First-principles data

Q: What does r2SCAN+U give for CrSiO2 [No. 13]?
A: The largest local spin moment inside an integration sphere is 2.41 μ_B.

Task: estimate the DFT-r2SCAN result for the Hf-Fe-Rh compound Hf4FeRh3 [No. 123].
Answer: largest local spin moment inside an integration sphere 1.77 μ_B

Task: estimate the DFT-r2SCAN result for Co8Ge2B3 [No. 59].
Answer: largest local spin moment inside an integration sphere 1.66 μ_B and energy by which the best altermagnetic configuration is favored over the best non-altermagnetic one -17 meV per magnetic atom

Task: estimate the r2SCAN+rVV10 result for Li3CmTe3 [No. 148].
Answer: largest local spin moment inside an integration sphere 6.83 μ_B

Q: What does DFT-r2SCAN give for the Sc-Pt-In compound Sc4PtIn3 [No. 123]?
A: The largest local spin moment inside an integration sphere is 0.37 μ_B.

Task: estimate the DFT-r2SCAN result for the V-Co-Al compound VCo4Al5 [No. 123].
Answer: largest local spin moment inside an integration sphere 1.60 μ_B

Q: What does DFT-r2SCAN give for the Cr-Rh-Pd compound Cr4RhPd [No. 216]?
A: The largest local spin moment inside an integration sphere is 2.44 μ_B and the energy by which the best altermagnetic configuration is favored over the best non-altermagnetic one is -13 meV per magnetic atom.

Q: What does DFT-r2SCAN give for Ta2FeB2 (tantalum iron boride) [No. 127]?
A: The largest local spin moment inside an integration sphere is 2.19 μ_B, the avg. spin splitting (VBM − 1 eV to VBM) is 0.042 eV, the mean spin splitting ⟨ΔEs⟩ of the empty bands (lowest 1 eV) is 0.065 eV, the maximum current spin polarization is 0.0 % and the energy by which the best altermagnetic configuration is favored over the best non-altermagnetic one is 20 meV per magnetic atom.

Task: estimate the DFT-r2SCAN result for Sc3Mn3Al7Si5 [P63/mmc].
Answer: largest local spin moment inside an integration sphere 0.58 μ_B, avg. spin splitting (VBM − 1 eV to VBM) 0.014 eV, mean spin splitting ⟨ΔEs⟩ of the empty bands (lowest 1 eV) 0.017 eV, maximum current spin polarization 0.0 % and energy by which the best altermagnetic configuration is favored over the best non-altermagnetic one 0.4 meV per magnetic atom

Q: What does r2SCAN+rVV10 give for Sr2MnSnSe5 (strontium manganese tin selenide) [No. 36]?
A: The largest local spin moment inside an integration sphere is 4.15 μ_B and the energy by which the best altermagnetic configuration is favored over the best non-altermagnetic one is -37 meV per magnetic atom.

Q: What does r2SCAN+rVV10 give for CsUS3 (cesium uranium sulfide) [No. 194]?
A: The largest local spin moment inside an integration sphere is 1.16 μ_B and the energy by which the best altermagnetic configuration is favored over the best non-altermagnetic one is -1.4 meV per magnetic atom.

Q: What does DFT-r2SCAN give for Y2CoPt [Amm2]?
A: The largest local spin moment inside an integration sphere is 1.65 μ_B.

Q: What does DFT-r2SCAN give for CaBe2Ge2-type CeIr2Si2?
A: The largest local spin moment inside an integration sphere is 0.65 μ_B.

Q: What does r2SCAN+U give for Pb3FeF9·H2O [No. 2]?
A: The largest local spin moment inside an integration sphere is 4.04 μ_B.

Task: estimate the r2SCAN+rVV10 result for TlNiUTe3 [Cmcm].
Answer: largest local spin moment inside an integration sphere 2.16 μ_B and energy by which the best altermagnetic configuration is favored over the best non-altermagnetic one -30 meV per magnetic atom

Task: estimate the DFT-r2SCAN result for EuRhSiN [No. 129].
Answer: largest local spin moment inside an integration sphere 6.48 μ_B

Task: estimate the r2SCAN+U result for CuMn(SeO4)2 [No. 12].
Answer: largest local spin moment inside an integration sphere 4.23 μ_B

Q: What does DFT-r2SCAN give for Sr4Ir6O19 (strontium iridium oxide) [No. 197]?
A: The largest local spin moment inside an integration sphere is 0.51 μ_B.

Experimentally, Sr3Cu2Fe2O5Se2 (I4/mmm) has an ordered moment of 3.6 μB (for Fe, 2 K, neutron powder diffraction).
Q: What does DFT-r2SCAN give for Sr3Cu2Fe2O5Se2 [No. 139]?
A: The largest local spin moment inside an integration sphere is 3.59 μ_B.

Task: estimate the r2SCAN+U+rVV10 result for BiFe2I8 [Cm].
Answer: largest local spin moment inside an integration sphere 3.80 μ_B

Q: What does r2SCAN+U+rVV10 give for Tl3Fe2Cl9 (thallium iron chloride) [No. 164]?
A: The largest local spin moment inside an integration sphere is 3.96 μ_B.

Task: estimate the DFT-r2SCAN result for Cu2Cr3NbS8 [C2].
Answer: largest local spin moment inside an integration sphere 2.73 μ_B

Q: What does r2SCAN+rVV10 give for BaCmAgPo3 [No. 63]?
A: The largest local spin moment inside an integration sphere is 6.87 μ_B and the energy by which the best altermagnetic configuration is favored over the best non-altermagnetic one is -0.3 meV per magnetic atom.

Task: estimate the r2SCAN+U result for BiMnSnO6 (bismuth manganese tin oxide) [No. 7].
Answer: largest local spin moment inside an integration sphere 3.34 μ_B, avg. spin splitting (VBM − 1 eV to VBM) 0.205 eV and mean spin splitting ⟨ΔEs⟩ of the empty bands (lowest 1 eV) 0.12 eV